DFT (r2SCAN) predicts that HfZr3O8 in Amm2 (biaxially strained by +0.5% in the (010) plane) has a volume of 11.3 Å³ per atom.

DFT (PBE) gives CrMnBi2 in P-3m1 a calculated energy gap of 0.00 eV.

DFT (PBEsol) predicts that Zn4CuGaO6 in P2/m has a volume of 9.9 Å³ per atom.

DFT (PBEsol) gives LiRuGa2 in Fm-3m a lattice constant a of 5.996 Å, a mass per unit volume of 7.624 g cm⁻³ and an average distance from each atom to its closest neighbor of 2.596 Å. Experiment gives it a = 6.077 Å (diffraction).